Simulation summary

Task: estimate the MACE-MPA-0 (machine-learned potential) result for LuSbO3 in R3m, no. 160.
Answer: V/N 17.1 Å³/atom

Q: What does PET-OMat-S (machine-learned potential) give for Sc6CrIr5 in Immm (at 3 GPa)?
A: The V/N is 16.7 Å³/atom.

Task: estimate the DFT (PBEsol) result for In2Ga2Te5Se in P1, no. 1.
Answer: V/N 31.6 Å³/atom

Q: What does rMS-RPBEl give for ZnAg4Sr in P-6m2, no. 187?
A: The V/N is 21.3 Å³/atom.

Q: What does WC give for PtFe7 in P4/mmm, no. 123?
A: The V/N is 11.9 Å³/atom.

Task: estimate the PET-MAD-S 1.6 (machine-learned potential) result for Al5As4Sb in I-4.
Answer: V/N 24.1 Å³/atom

Q: What does PET-OMat-S (machine-learned potential) give for SrSi2-type BaSi2?
A: The V/N is 25.9 Å³/atom.
In experiments on BaSi2 (P-3m1), the volume is 25.20 Å³/atom (diffraction).

Q: What does DFT (r2SCAN) give for Sc4SiSe3 in Cmmm?
A: The V/N is 20.5 Å³/atom.

Task: estimate the DFT (r2SCAN) result for SrRu2O6 in P-31m (+0.75% biaxial strain in the (11-20) plane).
Answer: V/N 13.8 Å³/atom

Task: estimate the DFT (r2SCAN) result for ThCr2Si2-type Rh2BaAs2 (uniaxial strain ∥ [001]: +2%).
Answer: V/N 21.6 Å³/atom

Q: What does PET-OMAD-S (machine-learned potential) give for BiSbSe3 in C2/m, no. 12 (remark: doubtful: it relaxed to a cell whose proportions differ from the given one's by over 8%)?
A: The V/N is 27.2 Å³/atom.

Q: What does SCAN+rVV10 give for CoNi2Si4 in R-3m?
A: The V/N is 12.5 Å³/atom.

Q: What does PET-MAD-S 1.6+D3(BJ) (machine-learned potential) give for Al4Ga2P3Sb3 in P-4m2, no. 115?
A: The V/N is 24.2 Å³/atom.

Q: What does DFT (r2SCAN) give for Al3Ga2Sc3P8 in Cmm2, no. 35?
A: The V/N is 22.5 Å³/atom.

Task: estimate the rev-vdW-DF2 result for PtSCl2 in P-1 (-1.2% biaxial strain in the (100) plane).
Answer: V/N 22.3 Å³/atom

Q: What does DFT (r2SCAN) give for VMo2 in P21/m?
A: The V/N is 14.9 Å³/atom.

Q: What does DFT (PBEsol) give for NaRhF6 in R-3 (-0.5% biaxial strain in the (0001) plane) (remark: doubtful: the cell may not be fully relaxed)?
A: The V/N is 14.6 Å³/atom.

Q: What does rVV10 give for CBrAs in R3m?
A: The V/N is 28.5 Å³/atom.

Task: estimate the DFT (PBEsol) result for Hg4SSe2Te in P4mm, no. 99.
Answer: V/N 23.6 Å³/atom

Task: estimate the MACE-MPA-0 (machine-learned potential) result for Ru4Si3Ge in R3, no. 146 (uniaxial strain ∥ [1-100]: -2.4%).
Answer: V/N 13.4 Å³/atom

Task: estimate the rVV10 result for Re2Sn2S3Te5 in P3m1, no. 156.
Answer: V/N 26.1 Å³/atom

Task: estimate the DFT (r2SCAN) result for NaTe in Pbam, no. 55.
Answer: V/N 28.7 Å³/atom

Q: What does PET-OMat-S (machine-learned potential) give for Mo6Pt7 in R-3m?
A: The V/N is 16.0 Å³/atom.

Q: What does r2SCAN+D3(BJ) give for Ni2TeSe3 in Pm, no. 6?
A: The V/N is 19.0 Å³/atom.